Calculated properties

Formula  Symmetry  System  Theory  Remark  Result  measured
Ga6P5As  P-4m2  +0.5% [100] uniaxial strain  PBEsol  -  volume 20.5 Å³ per atom  -
HFeSe2  Pnnm  +1.6% biaxial strain parallel to (001)  PBEsol  -  length of lattice vector a 5.284 angstrom; lattice parameter b 5.888 angstrom; lattice parameter c 3.575 angstrom; ρ 6.412 g/cm^3; mean distance to the closest neighbouring atom 1.879 angstrom; shortest bond length from Se to its first coordination sphere 1.714 angstrom  -
KAg2PS4  I-42m  external pressure of 2 GPa  PBEsol+D3  -  orientationally averaged effective hole mass (harmonic average) 0.403 m_e  -
titania-II  Pbcn  -  PBE  without LO-TO splitting  maximum zone-center phonon frequency (no LO-TO splitting) 784 cm^-1  TiO2 (rutile, P42/mnm): highest zone-centre phonon = 826 cm⁻¹ (single crystal, B2g mode)
Ge2Si3O10  C2  -  MACE-MPA-0 (machine-learned potential)  -  Voigt–Reuss–Hill shear modulus 10.18 GPa; Young's modulus (Voigt–Reuss–Hill average) 25.15 GPa  -
sphalerite zinc(II) selenide  -  -1% biaxial strain parallel to (001)  PBE  -  volume 23.3 Å³ per atom  unstrained ZnSe (F-43m): volume = 22.76 Å³/atom (diffraction)
Mn2SnS4  Cmmm  +2.4% biaxial strain in the (001) plane  PBEsol  -  longest center-to-vertex distance in the S coordination polyhedron 2.613 angstrom; out-of-plane strain normal to (001) -1.131 %  -
HgBe3S2Se2  Pmm2  -1% biaxial strain in the (010) plane  r2SCAN+SOC  -  calculated direct gap E_g,dir 1.832 eV  -
Mg-Bi compound Mg2Bi  P6/mmm  -  SevenNet-0 (machine-learned potential)  doubtful: it relaxed to a cell whose proportions differ from the given one's by over 8%  elastic stiffness c11 48.49 GPa; elastic stiffness c12 45.20 GPa; elastic stiffness c13 34.74 GPa; elastic stiffness c33 87.05 GPa; elastic stiffness c44 -4.68 GPa  -
Ga3Se2S  Cm  -  HSE06@PBE  -  calculated energy gap 1.81 eV  -
strontiofluorite (strontium difluoride)  -  -  GW (G0W0 from PBE)  -  calculated energy gap 10.23 eV  -
GeC (germanium carbide)  P6_3/mmc  external pressure of 2 GPa  GFN1-xTB (tight binding)  without LO-TO splitting  maximum zone-center phonon frequency (no LO-TO splitting) 828 cm^-1  -
B4AlNAs4  R3m  -  GFN1-xTB (tight binding)  -  frequency of the lowest Γ-point optical mode (negative values denote imaginary frequencies) 74.94 cm^-1  -
Mn3Co6Al2Sb (manganese cobalt aluminum antimonide)  P-3m1  -  PET-OMat-S (machine-learned potential)  -  formation energy from the elements -0.29 eV atom⁻¹  -
cubic aluminium phosphide  -  constrained to the GaP lattice  r2SCAN+D4  -  Voigt–Reuss–Hill shear modulus 52.14 GPa; Young's modulus (Voigt–Reuss–Hill average) 133.0 GPa; elastic stiffness c11 145.1 GPa; elastic stiffness c12 75.76 GPa; elastic stiffness c44 68.56 GPa  -
ordered MnS0.5Se0.5  R-3m  AFM stacking of FM (0001) layers  r2SCAN  -  maximum site-projected spin moment 4.272 μ_B  -